Computed values

PBE+U predicts that LiV2O4 (space group Imma) has a largest spin moment on one atom of 1.490 μB. SevenNet-l3i5 (machine-learned potential) gives GaB3As2Sb2 (space group P3m1) (-0.8% uniaxial strain along [0001]) an energy relative to the unstrained cell of 0.624 meV/atom and a uniaxial stress, positive in tension of -1.391 GPa. rev-vdW-DF2 gives WPBr (space group P-6m2) a density of 8.871 g/cm³, a mean distance to the nearest neighbour of 2.559 Å, a lattice constant a of 3.191 Å, a lattice constant c of 12.52 Å and a mean distance from the P site to its 3 nearest neighbours of 2.458 Å. PBE+U gives Rb2MnFeF6 (space group P4/mmm) a formation energy of -2.91 eV per atom. DFT (PBE) gives CoPd (space group P-6m2) (-0.75% uniaxial strain along [0001]) a calculated band gap of 0.00 eV. Experiment gives unstrained Pd0.5Co0.5 (alloy) a band gap of 0 eV (metallic, no gap). DFT (PBE) gives MgCdCo4O6 (space group P3m1) (+2.25% biaxial strain in the (0001) plane, other dimensions held) a net magnetic moment of 1.00 μB per atom. PBE+D3(BJ) predicts that Ge2SiN4 (space group P21/m) (+3% biaxial strain in the (001) plane) has a mean electron effective mass of 0.33 electron masses. DFT (PBEsol) gives TaNb3S8 (space group P2/m) (+0.75% biaxial strain in the (001) plane) a calculated band gap of 0.00 eV. r2SCAN meta-GGA gives In3Na5O4 (space group P2) a mean distance from the Na site to its 2 nearest neighbours of 2.244 Å. CHGNet 0.3.0 (machine-learned potential) predicts that PtPdGeSi (space group P21/m) (-1% biaxial strain in the (100) plane) has a volume of 16.1 Å³ per atom. DFT-LDA gives SnGe2Te3 (space group C2/m) a volume of 27.1 Å³ per atom. DFT (PBEsol) predicts that MgCu3O4 (space group Pm) has a mean distance from the Cu site to its 4 nearest neighbours of 1.939 Å. GFN1-xTB (tight binding) predicts that Ga5As4Sb (space group Cm) (-1.5% uniaxial strain along [010]) has an energy relative to the unstrained cell of 1.361 meV/atom and a uniaxial stress, positive in tension of -1.182 GPa. rigid-ion Morse (force field) gives SrCaZr2O6 (space group Imm2) (remark: without LO-TO splitting) a highest zone-center phonon frequency of 928 cm⁻¹. DFT (PBE) predicts that ZrTaNb2N4 (space group P4/mmm) has a calculated band gap of 0.00 eV. r2SCAN meta-GGA gives HfVSi2 (space group Pmmm) a density of states within about 0.2 eV of the Fermi level of 0.650 states/eV per atom, a mean Fermi velocity of 4.230 10⁵ m/s, a shear modulus (Hill average) of 64.76 GPa, a Young's modulus (Hill average) of 169.2 GPa, a Poisson's ratio (Hill average) of 0.306 and a longitudinal speed of sound in a polycrystal of 5.423 km/s. SevenNet-0 (machine-learned potential) gives Ni2SSe (space group P3m1) a bulk modulus of 79 GPa. r2SCAN meta-GGA gives LiCdAuSn (space group F-43m) (on the lattice of LiMgAuSn) a density of states within about 0.2 eV of the Fermi level of 0.204 states/eV per atom and a mean Fermi velocity of 11.15 10⁵ m/s. PBE+rVV10L predicts that CdI2-type HfSe2 (+2% biaxial strain in the (0001) plane) (remark: without LO-TO splitting) has a highest zone-center phonon frequency of 204 cm⁻¹. DFT (PBEsol) predicts that AgMgN (space group P63/mmc) has a volume of 13.9 Å³ per atom. HSE06@PBE predicts that Ge3SiO8 (space group P2) (+3% shear strain between [001] and [010]) has a calculated band gap of 3.87 eV. MACE-MPA-0+D3(BJ) (machine-learned potential) predicts that HfZrS2Se2 (space group P-3m1) (+1% uniaxial strain along [1-100]) has a lowest optical phonon at the zone centre (negative if imaginary) of 22.40 cm⁻¹. PBE+D3(BJ) gives InVSe4 (space group P3m1) (no spin) a volume of 21.1 Å³ per atom. GFN1-xTB (tight binding) gives B1 AgCl (+3% uniaxial strain along [001]) a volume of 22.0 Å³ per atom. Experimentally, unstrained AgCl (Fm-3m) has a volume of 21.33 Å³/atom (diffraction). DFT (PBEsol) predicts that MgCd2 (space group C2/m) (-1% biaxial strain in the (001) plane) has a longest distance from Cd to its first shell of neighbours of 3.124 Å and a strain normal to the (001) plane of 0.830 %. DFT (PBEsol) gives Nb2S2SeTe (space group P3m1) (P3m1 order with 31% unlike pairs) (remark: doubtful) a density of states within about 0.4 eV of the Fermi level of 0.752 states/eV per atom. rev-vdW-DF2 gives Cu2CdPbO4 (space group P4mm) a net magnetic moment of 0.02 μB per atom. RPBE gives 4H-Ge (+1.2% biaxial strain in the (0001) plane) a calculated band gap of 0.00 eV. DFT-LDA gives InGaSe2 (space group P-6m2) a volume of 25.3 Å³ per atom. MACE-MPA-0+D3(BJ) (machine-learned potential) gives CsBaClBr2 (space group P4/mmm) (on the lattice of CsPbClBr2) a bulk modulus of 35 GPa. PET-OMat-S (machine-learned potential) gives LaZn3C2 (space group P6/mmm) a lowest optical phonon at the zone centre (negative if imaginary) of -372.9 cm⁻¹. r2SCAN meta-GGA gives VO2 (space group I4/mmm) a lattice constant a of 9.851 Å, a lattice constant c of 5.794 Å, a density of 1.960 g/cm³, a mean distance to the nearest neighbour of 1.768 Å, a shortest distance from V to its first shell of neighbours of 1.767 Å and a longest distance from V to its first shell of neighbours of 1.770 Å. Experimentally, VO2 (P21/c) has a density of 4.65 g/cm³ (specific gravity).